Simulation summary

As measured, Ce2O3 (phase not stated) has a work function of 3.21 eV (1700 K, effective work function, thermionic emission).
Task: estimate the DFT (PBEsol) result for the cerium(III) oxide(0001) surface (P-3m1, no. 164) (17.8 Å film).
Answer: work function 2.61 eV

Task: estimate the DFT (PBEsol) result for the (110) surface of Heusler ZrCo2Sn (Fm-3m) (4.4 Å film).
Answer: surface energy 1.66 J/m²

Q: What does DFT (PBEsol) give for the Cd3Nb(111) surface (Pm-3m, no. 221) (4.9 Å film)?
A: The work function is 4.21 eV.

Q: What does r2SCAN meta-GGA give for NbZrBa2O6 (P4/mmm, no. 123)?
A: The density of states within about 0.4 eV of the Fermi level is 0.206 states/eV per atom.

Q: What does DFT (PBEsol) give for the NiFe4(010) surface (Fmmm, no. 69) (3.9 Å film)?
A: The net moment is 2.26 μB per atom.

Experimentally, Hf2Si (I4/mcm) has a = 6.553, c = 5.186 Å (polycrystal, X-ray powder diffraction) and a density of 11.7 g/cm³ (tetragonal, calculated from lattice constants).
Q: What does DFT-LDA give for dihafnium silicide (I4/mcm, no. 140)?
A: The lattice constant a is 6.456 Å, the lattice constant c is 5.111 Å, the density is 12.01 g/cm³, the mean distance to the nearest neighbour is 2.686 Å and the shortest distance between two atoms is 2.555 Å.

Q: What does DFT (PBE) give for a (110) thin film of AlInCu (about 9 Å thick, with Mg for the outermost In)?
A: The work function is 3.81 eV.

Task: estimate the DFT (PBEsol) result for Ag on the Ni site (Ag(Ni)) in Ni2Pt (P-3m1, no. 164) (under -3% of biaxial strain in the (0001) plane ({111} on the underlying cubic axes), 5.56% Ag).
Answer: lattice constant a 2.550 Å, lattice constant c 6.377 Å, mean distance from the doped site to its 12 nearest neighbours 2.603 Å and change in volume per atom 1.359 %